Simulation summary

At the PET-OMat-S (machine-learned potential) level, CoCuSn$_6$ (#148) shows a bulk modulus of 57 GPa.

At the MACE-MPA-0 (machine-learned potential) level, Zn$_3$Ga$_5$ (#166) shows a bulk modulus of 51 GPa.

At the HSE06 level, MgIrZn (#74) shows a bulk modulus of 135 GPa.

According to MACE-MPA-0 (machine-learned potential), C2S2Sc8SeTe (C2/m) has a bulk modulus of 63 GPa.

According to PET-MAD-S 1.6 (machine-learned potential), Ga$_4$Al$_4$As$_6$BiSb (#6) has a bulk modulus of 59 GPa.

As measured, GeO2 (Pbcn) has a bulk modulus of 256 GPa (powder, diamond-anvil X-ray diffraction). At the rigid-ion Morse (force field) level, alpha-PbO2-type GeO$_2$ shows a bulk modulus of 277 GPa.

According to MACE-MPA-0+D3(BJ) (machine-learned potential), Cu2SSb2SeTe2 (P2/m) has a bulk modulus of 43 GPa.

At the PET-OMat-S (machine-learned potential) level, WMo$_2$CrN$_4$ (#187) shows a bulk modulus of 304 GPa.